At the SevenNet-0 (machine-learned potential) level, β-MnO2 (space group P42/mnm) (remark: not the ground state) shows a volume of 10 Å³/atom. In experiments on MnO2 (P42/mnm), the volume is 9.25 Å³/atom (diffraction).
According to PBEsol, F substituting for O (F_O) (next to 1 Pt and 2 Ru) in RuPtO4 (space group Cmmm, orthorhombic) (site fraction 1/16) has a density of states within about 0.4 eV of the Fermi level of 0.552 states/eV per atom.